DFT results

r2SCAN predicts that Cu2CoO4 in Fd-3m has a density of 6.00 g/cm³, an energy above competing phases of 78 meV/atom and a cohesive energy of 4.26 eV/atom. r2SCAN gives anti-K2NiF4-type Ca4OSb2 a volume of 25.5 Å³ per atom. Measurements on Ca4OSb2 (I4/mmm) find a volume of 25.53 Å³/atom (diffraction). HSEsol gives orthorhombic Ag3F6Sr in Cmmm (remark: the magnetic order is undecided) a largest atomic moment of 0.57 μB, a magnetisation of 0.00 T and a lead of parallel spins over the best other order of 0.0 meV per magnetic atom. r²SCAN+U+rVV10 gives triclinic CoC4H2O4·3H2O in P-1 a density of 2.07 g/cm³ and an energy above competing phases of 110 meV/atom.